When ordered Hg0.5Zn0.5S (Pmn21, No. 31) is calculated with PET-OMAD-S (machine-learned potential) (remark: without LO-TO splitting), the maximum zone-center phonon frequency (no LO-TO splitting) is 318 cm^-1. We ran PBEsol on NbNi4Ga (P-1, No. 2) and found that its highest zone-center phonon frequency of the computed cell is 305.9 cm^-1. When RbMoSO6 (P312, No. 149) is calculated with HSE06 (remark: doubtful: differences from other cells or methods may come from unequal k-meshes, smearings or other settings), the maximum local spin moment is 0.602 Bohr magnetons. We ran PBE0 on Na2PbGeS4 (I-42m, No. 121) and found that its computed band gap is 3.9 eV. We ran PET-OMat-S (machine-learned potential) on Pb4CdS5 (I4/m, No. 87) and found that its frequency of the lowest Γ-point optical mode (negative values denote imaginary frequencies) is -49.50 cm^-1. We ran PBEsol on BAlPSb (R3m, No. 160) and found that its transverse elastic wave velocity in the polycrystal is 3.772 km s⁻¹ and its Debye temperature ΘD from the average sound velocity is 463.9 K. We ran r2SCAN+rVV10 on TiHfSSe3 (P3m1) (at 0.5 GPa) and found that its density of electronic states g(E) within roughly 0.2 eV on either side of the Fermi level is 0.101 states/eV per atom. We ran r2SCAN on LiFeI4 (I-4) and found that its bulk modulus is 7 GPa. We ran r2SCAN on AlPd3 (Pm-3m, No. 221) and found that its average volume per atom is 15 A^3/atom. When chalcopyrite AgAlTe2 (P = 8 GPa) is calculated with MN12-SX, the computed smallest direct gap is 2.341 eV. Experimentally, AgAlTe2 (I-42d) at ambient pressure has a band gap of 2.27 eV (300 K, room-temperature measurement quoted from Tell et al.). We ran r2SCAN on PdAu7 (Fm-3m, No. 225) and found that its mass per unit volume is 17.95 g/cm³, its average nearest-neighbour interatomic distance is 2.896 Å, its lattice parameter a is 8.190 Å and its average nearest-neighbor distance at the 12-coordinate Au site is 2.896 Å. We ran PET-OMat-S (machine-learned potential) on ordered AlAs0.4Sb0.6 (R3m, No. 160) and found that its heat of formation is -0.2 eV per atom.